crystal & space group & case & theory & remark & result & lab value \\
\hline
cassiterite (SnO2) & - & ε_biax = -1.2% in the (100) plane & DFT-r2SCAN & without LO-TO splitting & top zone-centre optical mode 772 cm-1 & unstrained SnO2 (rutile, P42/mnm): highest zone-centre phonon 782 cm⁻¹ (single crystal, B2g) \\
SrMgNI & P63mc & - & DFT-r2SCAN & without LO-TO splitting & top zone-centre optical mode 475 cm-1 & - \\
Ag2SnGeBr6 & R3 & uniaxial strain ∥ [0001]: -4.5%, transverse dimensions constant & r²SCAN+SOC & - & energy relative to the unstrained structure 2.991 meV/atom; uniaxial stress (tension positive) -0.678 GPa & - \\
CsYTe2 & R3m & - & PET-OMat-S+D3(BJ) (machine-learned potential) & - & formation energy per atom -1.41 eV atom⁻¹ & - \\
MgZnS2 & P3m1 & +1.2% biaxial strain in the (0001) plane & DFT-r2SCAN & - & energy relative to the unstrained structure 2.261 meV/atom; direction-averaged in-plane stress σip (positive for tension) 1.440 GPa & - \\
SiC & Imm2 & under 10 GPa pressure & MEAM (force field) & - & average volume per atom 9.6 Å³ per atom & SiC (27-layer polytype, R3m) at ambient pressure: volume 10.34 Å³/atom (diffraction) \\
Ta5Cu & Cmmm & - & DFT-HSE06 & - & calculated bandgap energy 0.00 eV & - \\
BaTlS6I & P-6m2 & - & HISS+SOC & - & average volume per atom 32.6 Å³ per atom & - \\
Co3PdNi8 & C2/m & - & DFT-r2SCAN & - & formation energy per atom 0.02 eV atom⁻¹ & - \\
Pt2Ge & I4/mmm & - & DFT-PBEsol & - & bulk resistivity at room temperature 6.0 μΩ·cm & - \\
HfSSe & P3m1 & -1.6% biaxial strain in the (0001) plane & PET-OMat-S+D3(BJ) (machine-learned potential) & - & frequency of the lowest Γ-point optical mode (negative values denote imaginary frequencies) 23.04 cm-1 & - \\
EuAgTeF & P4/nmm & cell parameters taken from EuAgSeF & DFT-PBEsol & - & max. atomic spin moment ms 6.703 μB & - \\
Sc2GeTe & P6_3/mmc & uniaxial strain ∥ [11-20]: +3.6%, transverse dimensions constant & DFT-PBEsol & without LO-TO splitting & top zone-centre optical mode 254 cm-1 & - \\
Ba2Ag & P-3m1 & - & PET-OMAD-S (machine-learned potential) & - & modulus of rigidity (Hill average) 10.87 GPa; Young's modulus (Voigt–Reuss–Hill average) 25.00 GPa; C11 21.61 GPa; C12 3.91 GPa; C13 6.55 GPa; C33 32.56 GPa & - \\
SrPtSeO6 & P312 & - & r²SCAN+D3(BJ)-ATM & - & hole eff. mass (directional harmonic avg.) 4.005 m_e & - \\
Heusler ScCo2Sn & - & under 5 GPa pressure & DFT-PBEsol & - & calculated bandgap energy 0.00 eV & - \\
Li4SrAs2 & R-3m & - & MACE-MPA-0 (machine-learned potential) & without LO-TO splitting & top zone-centre optical mode 386 cm-1 & - \\
CrB-type YGe & - & - & DFT-HSE06 & - & average volume per atom 22.6 Å³ per atom & - \\
hexagonal RhB & - & - & MS-PBEl & - & average volume per atom 10.1 Å³ per atom & - \\
PTeS & C2/m & - & DFT-PBEsol & - & mass density 4.498 g/cm³; mean distance to the closest neighbouring atom 2.303 Å; length of lattice vector a 13.98 Å; lattice parameter b 3.668 Å; unit cell dimension c 6.055 Å; conventional-cell β 115.0 degrees & - \\
BaY2O4 & Fd-3m & (110)-plane biaxial strain: +2.25%, cell clamped out of plane & revM11 & - & calculated direct band gap 10.12 eV & - \\
TiVGe & Pmmn & - & PET-OMAD-S (machine-learned potential) & doubtful: it relaxed to a cell whose proportions differ from the given one's by over 8% & modulus of rigidity (Hill average) 58.57 GPa; Young's modulus (Voigt–Reuss–Hill average) 155.5 GPa; Poisson's ratio νH in the Hill approximation 0.327; longitudinal sound velocity vl (polycrystalline) 5.930 km/s; transverse acoustic velocity vT in polycrystalline form 3.006 km/s; Debye temperature from elastic constants 410.1 K & - \\
Cd2SeS & P3m1 & - & SG4 & - & maximum phonon frequency at Γ (simulation cell) 274.1 cm-1 & - \\
CaYPt4Zn2 & P-6m2 & - & HSE12s & - & density of states within about 0.2 eV of the Fermi energy 0.338 states/eV per atom & - \\
Ti5W & P4/mmm & - & PET-OMat-S (machine-learned potential) & - & average volume per atom 17.0 Å³ per atom & - \\
LaScP2 & P4/mmm & cell parameters taken from LaYP2 & DFT-HSE06 & - & calculated bandgap energy 0.00 eV & - \\
Al5Bi2AsSe3 & Pmm2 & - & SevenNet-l3i5 (machine-learned potential) & - & B0 28 GPa & - \\
Co2AgAl2 & Cm & - & MS-B86bl & - & net magnetization 0.43 μB/atom & - \\
Sr3P2 & P-3m1 & - & DD-PBE0 & - & calculated bandgap energy 1.25 eV & - \\
InAu2Sb & R-3m & - & DFT-PBEsol & without LO-TO splitting & top zone-centre optical mode 125 cm-1 & - \\
SiGeO4 & C2/c & - & DFT-HSE06 & - & calculated bandgap energy 6.25 eV & - \\
anti-Ruddlesden–Popper Ca4Bi2O & - & - & DFT-PBEsol & - & C33 86.76 GPa; C44 23.98 GPa; Poisson's ratio νH in the Hill approximation 0.237; longitudinal sound velocity vl (polycrystalline) 4.081 km/s; transverse acoustic velocity vT in polycrystalline form 2.395 km/s; Debye temperature from elastic constants 267.5 K & - \\